First-principles data

formula	space group	system	method	remark	result	measured
ordered Al0.25Ga0.75SF	P3m1	-	HSE06+D3	-	theoretical density 3.137 g/cc; mean nearest-neighbour (NN) spacing 1.915 Å; a 7.262 Å; c-axis length 5.104 Å; nearest-neighbor distance averaged over Ga atoms 1.760 Å; nearest-neighbor distance averaged over Al atoms 1.650 Å	-
MgCo2B2	I4/mmm	(100) surface, 3.4 Å film	DFT (r2SCAN)	-	surface energy σ 2.55 J m-2	-
Nb4Cu8Al3Ga	I4/mmm	-	BEEF-vdW	-	electronic density of states near the Fermi level (within about 0.4 eV) 0.547 states/eV per atom; alloy formation enthalpy from the P4/mmm parent compounds NbCu2Al and NbCu2Ga 0.583 meV per atom	-
Sc3Pd2Cu	P4/mmm	(110) surface, 9.2 Å slab	DFT (PBEsol)	doubtful	electronic density of states near the Fermi level (within about 0.2 eV) 0.714 states/eV per atom	-
NaGeBiTe3	P3m1	-	hybrid DFT (HSE06)	-	theoretical widest gap in the density of states around EF 1.359 eV; theoretical energy separation between the highest filled and lowest empty states 1.359 eV	-
MgScHfFe	P4mm	(110) surface, 4.3 Å slab	WC	doubtful: it includes the strain energy of another functional's geometry	surface energy σ 1.49 J m-2	-
Pb4SnSeTe4	I4mm	neutral missing Pb atom (v(Pb)) (site 4 of 4), vs. pure elements, 30 atoms/cell	optB86b-vdW	doubtful: it includes the strain energy of another functional's geometry	energy of formation 2.10 eV	-
BaH2At	Cm	neutral missing Ba atom (v(Ba)) (site 1 of 2), simulation box of 32 atoms	DFT (PBEsol)	-	average displacement of first-nearest-neighbor atoms away from the defect site 0.388 Å; maximum host-atom displacement 1.212 Å	-
MgSc2Pd4Sn	R-3m	-	PET-MAD-S 1.6 (machine-learned potential)	-	Voigt–Reuss–Hill shear modulus 31.82 GPa; aggregate Young's modulus Y (VRH) 86.92 GPa; C11 171.5 GPa; C12 84.80 GPa; C13 68.87 GPa; C33 182.8 GPa	-
HfPdNiAl	P63mc	(11-20) surface, 10.4 Å film	r2SCAN+rVV10	-	work function 4.53 eV	-
TiPt8	I4/mmm	Li substituting for Pt (next to 11 Pt and 1 Ti), 4.17% Li	MS-PBEl	-	electronic density of states near the Fermi level (within about 0.4 eV) 0.735 states/eV per atom	-
HgZn2SeTe2	P1	neutral Hg interstitial, 24-atom cell	hybrid DFT (HSE06)	-	theoretical widest gap in the density of states around EF 0.375 eV; theoretical energy separation between the highest filled and lowest empty states 0.375 eV	-
johachidolite (CaAlB3O7)	-	neutral missing B atom (v(B)) (site 1 of 2), simulation box of 48 atoms	CAM-B3LYP	doubtful	theoretical widest gap in the density of states around EF 4.810 eV	-
γ-gallium(II) selenide	-	-	rev-vdW-DF2	-	a 3.792 Å; c-axis length 24.01 Å	a = 3.755, c = 23.92 Å (3-layer polytype)
1T-niobium disulphide	P-3m1	Mg at the Nb position (Mg(Nb)), 25% Mg doping	r2SCAN+D3(BJ)-ATM	-	electronic density of states near the Fermi level (within about 0.4 eV) 0.286 states/eV per atom	-
rutile stannic oxide	-	(101) surface, 8.0 Å slab	SCAN	-	ionization potential (IP) 7.45 eV	SnO2 (P42/mnm): ionisation energy 8.6 eV
CsAlCl4	Pnma	(100) surface, 11.6 Å film	HISS	-	theoretical energy gap 7.40 eV	-
Hf5Co4Pd	P4/mmm	(110) surface, 8.8 Å film	vdW-DF2	doubtful: it includes the strain energy of another functional's geometry	surface energy σ 1.47 J m-2	-
CdHgOSe	Pca2_1	(100) surface, 13.4 Å slab	HSE12s+SOC	doubtful: this k-mesh is coarse for a metal	E_vac − E_CBM 4.92 eV	-
Au5Ag4Zn4	I4/m	-	PET-OMat-S (machine-learned potential)	-	lowest optical-branch frequency at the BZ center (negative for an imaginary mode) 36.90 cm-1	-
SrMg2I6	C2/m	-	r2SCAN+D3(BJ)	-	direction-averaged hole mass mh (harmonic mean) 0.754 mₑ	-
ordered MoS0.5Te1.5	Pmn2_1	nanosheet, 2-layer stack	rev-vdW-DF2	-	electron effective mass 0.65 mₑ	-
rhombohedral germanium monotelluride	-	Ti at the Ge position (Ti(Ge)), sublattice concentration 1/16	DFT (r2SCAN)	-	a 4.186 Å; c-axis length 10.96 Å; average distance from the dopant site to its 6 nearest neighbors 2.966 Å; relative variation of the volume per atom -1.044 %	-
ordered Cs0.5Rb0.5ScS2	Pm	-	HISS	-	theoretical energy gap 3.31 eV	-